Computed values

Task: estimate the DFT (PBEsol) result for SnGeSi$_{2}$O$_{8}$ (Pmmm, No. 47).
Answer: bulk modulus B 244 GPa

In experiments on NbN (Fm-3m), the bulk modulus is 292 GPa (single crystal, from measured single-crystal elastic constants).
Task: estimate the PET-MAD-S 1.6 (machine-learned potential) result for delta-NbN.
Answer: bulk modulus B 251 GPa

Task: estimate the SevenNet-l3i5 (machine-learned potential) result for Ga$_{2}$CO (P3m1, No. 156).
Answer: bulk modulus B 134 GPa

Task: estimate the EAM (force field) result for Ni7Au (P4/mmm).
Answer: bulk modulus B 167 GPa

Q: What does PET-MAD-S 1.6 (machine-learned potential) give for ZrSiTe (P4/nmm, No. 129) (using the ZrSiSe cell parameters)?
A: The bulk modulus B is 148 GPa.

Task: estimate the DFT (PBE) result for In4SbAs3 (P-43m).
Answer: bulk modulus B 46 GPa

Task: estimate the DFT (PBE) result for Heusler TiRu2Al (Fm-3m).
Answer: bulk modulus B 210 GPa

Q: What does GFN1-xTB (tight binding) give for Ga$_{3}$InAs$_{4}$ (P3m1, No. 156)?
A: The bulk modulus B is 60 GPa.

Task: estimate the PBE+U result for cubic ZrZnF$_{6}$.
Answer: bulk modulus B 90 GPa

Task: estimate the MACE-MPA-0+D3(BJ) (machine-learned potential) result for P$_{4}$O$_{3}$S$_{3}$ (C2, No. 5).
Answer: bulk modulus B 21 GPa

Task: estimate the PET-OMat-S (machine-learned potential) result for AlRuLa$_{2}$O$_{6}$ (P4/mmm, No. 123).
Answer: bulk modulus B 185 GPa

Task: estimate the r2SCAN meta-GGA result for SnCoRu$_{2}$ (Fm-3m, No. 225) (remark: doubtful).
Answer: bulk modulus B 210 GPa

Q: What does PET-OMAD-S (machine-learned potential) give for Sn2GeS3 (P-3m1)?
A: The bulk modulus B is 63 GPa.

Task: estimate the MACE-MPA-0+D3(BJ) (machine-learned potential) result for Zn$_{3}$CdMgTe$_{5}$ (R3m, No. 160).
Answer: bulk modulus B 47 GPa

Measurements on Ni (Fm-3m) find a bulk modulus of 190 GPa (polycrystal, 300 K).
Q: What does DFT (PBEsol) give for Ni?
A: The bulk modulus B is 228 GPa.

Q: What does DFT (PBEsol) give for Co$_{3}$Ta (Pm-3m, No. 221) (using the FeCo$_{3}$ cell parameters)?
A: The bulk modulus B is 394 GPa.